compound	symmetry	case	method	remark	result	observed
Sn₂Cd₂SeTe₃	R3m	-	rVV10	-	energy of formation -0.3 eV per atom	-
La₅Ta₂O₁₂	C2/m	-	r2SCAN meta-GGA	-	mean distance from La to its 6 nearest neighbours 2.470 Å	-
MgIn₂Se₃S	P1	-	r2SCAN+D3(BJ)	-	mean electron mass 0.21 electron masses	-
MgCd2S3	P-3m1	+4.5% biaxial strain in the (0001) plane, other dimensions held	RS-DDH	-	theoretical smallest direct gap 2.374 eV	-
RbLiHgTe	F4̄3m	-	HSE06 hybrid DFT	-	theoretical band gap 1.9 eV	-
La₂YAlN	P4/mmm	-	vdW-DF-cx	-	density of states within about 0.4 eV of the Fermi level 0.558 states/eV per atom; highest zone-centre vibration of the computed cell 379.3 cm⁻¹	-
Ti₃Zn₂Ga	P4/mmm	-	HSEsol	-	theoretical band gap 0.0 eV	-
theta-Al2Cu	I4/mcm	-	DFT-LDA	-	density of states within about 0.4 eV of the Fermi level 0.317 states/eV per atom	-
Cu₂Ag	Cmcm	at the lattice parameters of Cu₂In	r2SCAN meta-GGA	-	mean distance to the nearest neighbour 2.606 Å; mean distance from the Ag site to its 14 nearest neighbours 2.937 Å	-
ScZn₂NiB	P4/mmm	-	r2SCAN meta-GGA	-	volume 13 Å³ per atom	-
tetragonal SrSnO3	I4/mcm	-	HSE06 hybrid DFT	-	energy of formation -2.3 eV per atom	-
D03 Fe₃Ga	-	2 GPa	rMS-RPBEl	-	volume 12 Å³ per atom	Fe3Ga (Pm-3m) at ambient pressure: volume = 12.45 Å³/atom (diffraction)
Y4ScAl5	P4/mmm	-	DFT-LDA	doubtful: it includes the strain energy of another functional's geometry	energy of formation -0.5 eV per atom	-
NbNi₂Mg	P4/mmm	-	HSE06 hybrid DFT	doubtful: it includes the strain energy of another functional's geometry	energy of formation -0.1 eV per atom	-
SrNa₆F₈	R3̄	-	PET-MAD-S 1.6 (machine-learned potential)	-	lowest optical phonon at the zone centre (negative if imaginary) 95.54 cm⁻¹	-
MgSnZn₃O₅	Imm2	-	SevenNet-l3i5 (machine-learned potential)	-	volume 14 Å³ per atom	-
ScHf₃N₄	Cmmm	at the lattice parameters of ScTi₃N₄	DFT (PBEsol)	-	theoretical band gap 0.0 eV	-
Cr₁₀MnCu	C2/m	-	AM05	-	density of states within about 0.4 eV of the Fermi level 1.290 states/eV per atom; largest spin moment on one atom 0.001 μB	-
Na₂Au₂Se₃S	Amm2	-	r2SCAN meta-GGA	-	energy of formation -0.6 eV per atom	-
GaAlSe₂	P6̄m2	-	r2SCAN+D3(BJ)	-	volume 25 Å³ per atom	-
Ti₂WMoS₂Se₆	Pmm2	-1% biaxial strain parallel to (010)	rVV10	without LO-TO splitting	top optical phonon 364 cm⁻¹	-
NaLi₂AuI₄	I4̄2m	-	mBEEF	-	mean electron mass 0.46 electron masses	-
In₃GaSe₂S₂	R3m	ε_[112̄0] = -1.5%, uniaxial	HSE06+D3(BJ)	-	theoretical smallest direct gap 1.604 eV; energy relative to the unstrained cell 1.394 meV/atom; uniaxial stress, positive in tension -1.182 GPa	-
La2S2Te	Immm	-	PET-OMAD-S (machine-learned potential)	-	mean lattice thermal conductivity at 300 K 2.297 W/(m K); mean lattice thermal conductivity at 300 K with a single isotope of each element 2.308 W/(m K)	-